First-principles data

## SmMgSb in Cmcm, no spin
DFT (r2SCAN) results
formation energy: -0.88 eV per atom

## Rb3V2F9 in R3m
r2SCAN+U results
formation energy: -3.16 eV per atom

## orthorhombic RbAlO2 (rubidium aluminate) in P212121
DFT-PBE results
volume: 16.0 Å³ per atom
experiment: RbAlO2 (Fd-3m): volume = 15.47 Å³/atom (diffraction)

## monoclinic SnP2O6 (tin(II) metaphosphate) in C2
DFT-PBE results
calculated least direct gap: 4.38 eV

## LaEuO2I2 in P4mm
DFT (r2SCAN) results
formation energy: -2.77 eV per atom

## RbCdIn2P3 in P3m1
DFT (r2SCAN) results
density: 4.55 g/cm³
energy above competing phases: 12 meV/atom
cohesive energy: 2.80 eV/atom

## trigonal Na2TeO3 (sodium tellurite) in P-3
hybrid DFT (HSE06) results
calculated band gap: 4.47 eV

## tetragonal Al4Ni2Co in P4/mmm
DFT (r2SCAN) results
formation energy: -0.52 eV per atom

## orthorhombic Cs2CuCl4 (cesium tetrachlorocuprate) in Pnma
r2SCAN+rVV10 results
density: 3.54 g/cm³
energy above competing phases: 13 meV/atom
cohesive energy: 3.28 eV/atom

## Cu2Ni3O5 in C2/c
DFT (r2SCAN) results
largest atomic moment: 1.57 μB
magnetisation: 0.00 T

## Sc5SbS5Cl8 in Pm
hybrid DFT (HSE06) results
calculated band gap: 2.53 eV

## PbCO3 in P213
DFT (r2SCAN) results
net magnetic moment: 0.00 μB per atom

## trigonal Rb2HfF6 (rubidium hexafluorohafnate) in P-3m1
hybrid DFT (HSE06) results
calculated least direct gap: 9.30 eV
density: 4.72 g/cm³

## orthorhombic P2NBr7 in Amm2
r2SCAN+D4 results
volume: 35.1 Å³ per atom

## cubic TaCrEu2O6 in Fm-3m
hybrid DFT (HSE06) results
calculated least direct gap: 1.53 eV
density: 8.58 g/cm³

## rhombohedral AlAsO3 (aluminum arsenite) in R-3
DFT (r2SCAN) results
density: 3.81 g/cm³
energy above competing phases: -2 meV/atom
cohesive energy: 5.29 eV/atom